Simulation summary

pyrite-type SnO₂ in #205 (external pressure of 8 GPa) was studied in DFT-PBE, where its volume equals 11.0 Å^3/atom. In experiments on SnO2 (P42/mnm) at ambient pressure, the volume is 11.92 Å³/atom (diffraction).
Within PET-OMat-S (machine-learned potential), HgPb3STe3 in Pmm2 is found to have a compression modulus of 27 GPa.
SnSb₂Te₄ in #166 (-3.6% [112̄0] uniaxial strain) was studied in vdW-DF2 (remark: doubtful: so small a gap may close between the k-points), where its computed bandgap energy equals 0.05 eV.
La₈N₄S₃Se₃ in #6 ((001) in-plane biaxial strain of -2.25%) was studied in HSE06@PBE, where its computed bandgap energy equals 1.81 eV.
Within WC, ordered Si₀.₅Ge₀.₅ in #51 ((100) in-plane biaxial strain of -1.2%) is found to have a lowest optical-branch frequency at the BZ center (negative for an imaginary mode) of 95.61 cm-1.
Within DFT-r2SCAN, BaSrRu₂O₆ in #44 (external pressure of 10 GPa) is found to have a magnetization M of 0.40 Bohr magnetons per atom.
Within rev-vdW-DF2, Si7C6Ge in R3m (at 6 GPa) is found to have a computed bandgap energy of 0.00 eV.
osbornite (TiN) was studied in DFT-r2SCAN, where its electronic density of states near the Fermi level (within about 0.2 eV) equals 0.414 states/eV per atom and its average band velocity magnitude at E_F equals 7.199 10⁵ m/s.
A sheet of Sn2CrMoTe6 (on the lattice of Ge2CrMoTe6) was studied in DFT-PBE, where its ⟨d_NN⟩ equals 2.779 Å, its thickness d from the bottommost to the topmost atom equals 3.629 Å and its ⟨d⟩ from the Sn site to its 4 NNs equals 2.795 Å.
ordered Sc₀.₅In₀.₅N in #123 (external pressure of 3 GPa) was studied in DFT-PBE, where its volumetric change equals -1.616 %.
Within DFT-PBE, CdZn5SeTe5 in P3m1 is found to have a computed bandgap energy of 0.52 eV.
Mn₄InAlB₄ in #65 (spin-paired calculation) was studied in DFT-r2SCAN, where its computed bandgap energy equals 0.00 eV.
Cr₆ZnGeC₂ in #123 was studied in LAK, where its electronic density of states near the Fermi level (within about 0.2 eV) equals 0.939 states/eV per atom.
Within DFT-PBE, ordered NaCl₀.₅Br₀.₅ in #166 ((101̄0) in-plane biaxial strain of +2%, no out-of-plane cell relaxation) is found to have a strain energy of 2.171 meV atom⁻¹ and a mean in-plane stress (negative in compression) of 0.932 GPa.
Within DFT-PBE, Mg₂TiSiO₆ in #146 (-2% [11̄00] uniaxial strain) is found to have a directionally averaged hole effective mass (harmonic mean) of 1.666 m₀, a strain energy of 3.640 meV atom⁻¹ and an axial stress under uniaxial loading (tensile positive) of -5.795 GPa.
SiO2 in Cc (-2.4% uniaxial strain along [010]) was studied in DFT-r2SCAN, where its average electron effective mass equals 0.54 m₀. Experimentally, SiO2 (amorphous) has an electron mass of 0.5 m_e (film, tunnelling effective mass, thermally grown thin oxide, Fowler-Nordheim tunnelling).